First-principles data

Formula; Symmetry; Case; Theory; Remark; Result; experiment
Sn₂Ge₃SeTe₄; R3m; -2.4% (112̄0) biaxial strain; r2SCAN+rVV10; -; volume 27.2 Å³/atom; -
Hg₄MgSe₄Te; Imm2; -; r2SCAN; -; "volumetric mass density 6.990 g/cm^3; average nearest-neighbor distance ⟨dNN⟩ 2.671 Å; unit cell dimension a 4.424 Å; cell length b 4.426 Å; lattice parameter c 30.82 Å; ⟨d⟩ from the Mg site to its 4 NNs 2.682 Å"; -
Zn₄S₃Se; Pmn2₁; -; Stillinger-Weber (force field); without LO-TO splitting; highest optical phonon frequency at Γ 457 1/cm; -
PbSn; Pmma; -; LDA; -; "DOS near EF (about ±0.2 eV) 0.211 states/eV per atom; average Fermi velocity 6.859 10⁵ m/s"; -
cubic antiperovskite Ca₃GeO; -; -; PBEsol; -; volume 20.4 Å³/atom; volume = 21.14 Å³/atom (diffraction)
Cd₂Zn₃S₄Se; Imm2; -; rMS-RPBEl; doubtful: it includes the strain energy of another functional's geometry; formation energy from the elements -0.61 eV atom⁻¹; -
ZrNbSe4; I-4m2; -1.5% uniaxial strain along [001], other dimensions held; r2SCAN; -; "DOS near EF (about ±0.2 eV) 0.458 states/eV per atom; direction-averaged Drude plasma frequency 2.632 eV; intraband plasma frequency ωp (E ∥ ab) 2.965 eV; ρ × λ (directional average) 27.89 10⁻¹⁶ Ω m²; basal-plane ρλ 22.32 10⁻¹⁶ Ω m²; ρλ along the c-axis 55.68 10⁻¹⁶ Ω m²"; -
Ca3MgO4; Cmmm; -1.6% uniaxial strain along [001]; rigid-ion Morse (force field); -; volume 12.6 Å³/atom; -
RaSnCl5F; Cm; -; rev-vdW-DF2; doubtful; hole conductivity effective mass (directional harmonic mean) 1.859 m_e; -
Y₃Cu₂PdIn₃; P6̄2m; -; r2SCAN; -; "volumetric mass density 7.327 g/cm^3; average nearest-neighbor distance ⟨dNN⟩ 2.860 Å; unit cell dimension a 7.585 Å; lattice parameter c 3.843 Å; average bond length from Cu to its 9 closest atoms 2.942 Å; average bond length from Pd to its 9 closest atoms 2.877 Å"; -
brookite TiO₂; Pbca; [100], [001] shear strain component = +4.5%; CHGNet 0.3.0 (machine-learned potential); -; lowest zone-centre optic mode frequency (negative when imaginary) 86.09 1/cm; -
CuSn; P6/mmm; -; r2SCAN; -; "unit cell dimension a 5.375 Å; lattice parameter c 4.585 Å; volumetric mass density 7.913 g/cm^3; average nearest-neighbor distance ⟨dNN⟩ 2.715 Å"; -
CdHg₂ZnTe₂S₂; Cm; -; PBEsol; -; formation energy from the elements -0.31 eV atom⁻¹; -
In4Al2PSb5; P3m1; +3% biaxial strain in the (0001) plane, other dimensions held; PET-OMat-S (machine-learned potential); -; lowest zone-centre optic mode frequency (negative when imaginary) 24.37 1/cm; -
NaInH₄; Cmcm; -; HSE06; -; "computed min. direct gap 5.620 eV; hole conductivity effective mass (directional harmonic mean) 0.962 m_e"; -
SrMg6In2; P4/mmm; -; PET-OMat-S (machine-learned potential); -; volume 26.2 Å³/atom; -